DFT results

With DFT (LDA), we obtain for NaCl-type tin antimonide an incompressibility of 61 GPa.

With DFT-PBE, we obtain for zinc-blende GaSb (F-43m) an incompressibility of 45 GPa. In experiments on it, the bulk modulus is 55 GPa (cubic).

Calculations on HfAl (P4/mmm) with PET-OMat-S (machine-learned potential) yield an incompressibility of 105 GPa.

With DFT-PBEsol, we obtain for delta-niobium(III) nitride an incompressibility of 334 GPa. When it is measured, the bulk modulus is 319 GPa (on a polycrystal).

With SevenNet-l3i5 (machine-learned potential), we obtain for Al1 Cu2 In1 O4 (No. 149) an incompressibility of 150 GPa.

Calculations on Bi5 Ga6 Sb1 (No. 25) with MACE-MPA-0 (machine-learned potential) yield an incompressibility of 45 GPa.

Calculations on NaCl-type cerium monoxide with MACE-MPA-0 (machine-learned potential) yield an incompressibility of 183 GPa.

Calculations on C1 Ge1 Sn2 (No. 115) with DFT (LDA) yield an incompressibility of 85 GPa.

Calculations on InB3P4 (P-43m) with revTPSS yield an incompressibility of 120 GPa.

With PET-OMat-S (machine-learned potential), we obtain for Ga2AlAsSb2 (Imm2) an incompressibility of 50 GPa.

With DFT-r2SCAN, we obtain for Mg3 Se4 Zn1 (No. 215) an incompressibility of 53 GPa.

Calculations on nickel (Ni) with DFT-PBEsol yield an incompressibility of 231 GPa. When Ni (Fm-3m) is measured, the bulk modulus is 177.3 GPa (293 K, unmagnetised, soft).